Simulation summary

When MnNi₂Al₃ (space group P4/mmm) is calculated with r²SCAN (remark: the magnetic order is undecided), the net spin moment is 0.5 μ_B/atom.

We ran r2SCAN+rVV10 on GaSiSe (space group R-3m) and found that its average volume per atom is 23 Å3/atom.

When GeS (space group P6₃mc) is calculated with HSEsol, the formation energy is -0.2 eV per atom. In experiments on GeS (Pnma), the formation enthalpy is -69 kJ/mol (298 K).

When Ba6Ag2Zn (space group Fmmm) is calculated with r2SCAN+rVV10, the density ρ is 4.80 g/cm³, the energy relative to competing phases is 2 meV/atom, the atomisation energy per atom is 2.52 eV per atom and the DOS at the Fermi level is 0.97 per eV per atom.

We ran Boltzmann equation in r2SCAN, with Pt's mass set to 47.9 on BiMnPtO₅ (space group Pbam) (temperature: 300, mass of: Pt, mass: 47.9) (remark: without scattering by spins) and found that its average lattice thermal conductivity at 300 K (BTE, r2SCAN) with the atomic mass of one element changed is 3.89 W m⁻¹ K⁻¹, its lattice thermal conductivity along the most conductive direction at 300 K (BTE, r2SCAN, atomic mass of one element changed) is 4.50 W m⁻¹ K⁻¹, its r2SCAN BTE phonon thermal conductivity κ_ph in the direction of poorest heat conduction at 300 K, with one element assigned a different mass is 3.31 W m⁻¹ K⁻¹, its κ_lat anisotropy ratio (max/min) at 300 K from the r2SCAN phonon BTE with mass substitution on a single element is 1.36, its orientationally averaged lattice thermal conductivity κ_l at 300 K with monoisotopic elements and mass substitution on one species (Peierls–Boltzmann equation, r2SCAN) is 3.93 W m⁻¹ K⁻¹ and its lattice thermal conductivity along the a axis at 300 K from the Boltzmann transport equation in r2SCAN with the atomic mass of one element changed is 3.31 W m⁻¹ K⁻¹.

When a (310) slab of ordered PbSe₀.₂S₀.₈ (space group I4/m) is calculated with r²SCAN, the ionization potential (IP) is 4.6 eV.

We ran r2SCAN+U on Cs₆MnFeO₆ (space group P2₁) and found that its theoretical E_g is 1.8 eV.

When ScZr₄NbN₆ (space group C2/m) is calculated with PBEsol, the shear modulus is 164 GPa and the modulus of elasticity is 409 GPa.

When CuF2 (space group P42/mnm) is calculated with HSE06, the theoretical E_g is 4.2 eV.

When AgNiCoO4 (space group P21) (temperature: 300) is calculated with HSE06, the BTE-calculated κ_latt in the direction of easiest heat flow at 300 K (DFT-HSE06) is 65.70 W m⁻¹ K⁻¹, the HSE06-BTE average κ_lat at 300 K with no isotope scattering is 48.92 W m⁻¹ K⁻¹, the proportion of heat-carrying phonon scattering due to 4-phonon interactions at 300 K (Peierls-Boltzmann equation, HSE06 hybrid functional) is 7.2 %, the Λ at κ_cum/κ_L = 0.5 (HSE06 phonon BTE, 300 K) is 56.5 nm, the 300 K lattice thermal conductivity (LTC) along a from the Peierls–Boltzmann equation using HSE06 is 65.70 W m⁻¹ K⁻¹ and the BTE-calculated LTC along the b axis at 300 K using HSE06 is 10.69 W m⁻¹ K⁻¹.

When Ca₂GeTeO₇ (space group Imma) is calculated with HSE06, the formation energy is -2.1 eV per atom.

When K₃Sn(B₁₂Br₁₂)Br₃ (space group R3) is calculated with HSE06, the theoretical E_g is 3.3 eV.

When Co₇Ge (space group Fm-3m) is calculated with r²SCAN, the bulk modulus B is 189 GPa.

When a (001) slab of HfSiTe (space group P4/nmm) is calculated with r²SCAN, the surface energy σ is 0.1 J m⁻².

We ran r²SCAN on Cu₇B₆Se₆ (space group P-1) and found that its density ρ is 5.73 g/cm³, its atomisation energy per atom is 4.34 eV per atom and its DOS at the Fermi level is 0.18 per eV per atom.

When the (100) surface of TlIn3F6 (space group P4/mmm) is calculated with r2SCAN+rVV10 (remark: perhaps lowered by a distortion), the surface energy σ is 0.1 J m⁻².

When Te₄S (space group P3₂21) (temperature: 300, bands: hse06, carriers: electrons, doping: 19) is calculated with perturbation theory (r2SCAN), the high-frequency dielectric constant ε_∞ used in the AMSET calculation is 19.2.

When a (112) slab of WRu (space group P4/mmm) is calculated with r²SCAN, the surface energy σ is 2.9 J m⁻².

When Ti₃SiC₂ MAX phase is calculated with r²SCAN, the average volume per atom is 12 Å3/atom. Experiment gives Ti3SiC2 (P63/mmc) a volume of 11.89 Å³/atom (diffraction).

We ran r²SCAN on Cu5NiGa2S8 (space group P-42m) and found that its spectral width of the transparent region above the lowest plasmon frequency is 0.00 eV, its width of the hyperbolic energy window is 0.00 eV, its CIELAB chroma C*_ab is 9, its lightness in CIE L*a*b* colour space is 41, its redness (a*) is 4 and its colour coordinate b* is -8.

We ran r²SCAN on a (10-11) slab of Hf₂BeAs₂ (space group P6₃/mmc) (remark: perhaps lowered by a distortion) and found that its surface energy σ is 0.8 J m⁻².

When CrVO₄ (space group Pmn2₁) is calculated with r2SCAN+U, the formation energy is -2.3 eV per atom.

When V₃SbO₁₀ (space group Pc) is calculated with HSE06, the theoretical E_g is 3.1 eV.

We ran r²SCAN on YInO₂ (space group Cm) and found that its formation energy is -2.5 eV per atom.

We ran r²SCAN on MgNbN₂ (space group P6₃/mmc) and found that its net spin moment is 0.0 μ_B/atom.

We ran r²SCAN on Ag3In2AlO6 (space group C2/m) and found that its bulk modulus B is 140 GPa.

We ran r2SCAN+rVV10 on IrGe₂ (space group Cmce) and found that its bulk modulus B is 174 GPa.

We ran PBEsol on ScAsSe (space group P4/nmm) and found that its net spin moment is 0.0 μ_B/atom.

We ran r²SCAN on Rb₃TlZn₆O₈ (space group P2₁) and found that its net spin moment is 0.0 μ_B/atom.

When Li2GeS3 (space group Cmc21) is calculated with HSE06, the theoretical minimum direct energy gap is 3.75 eV.

We ran r2SCAN+rVV10 on SbOCl (space group P2₁/c) and found that its bulk modulus B is 21 GPa.

When LiGaAlSnSb (space group R3m) is calculated with r2SCAN+rVV10, the average volume per atom is 24 Å3/atom.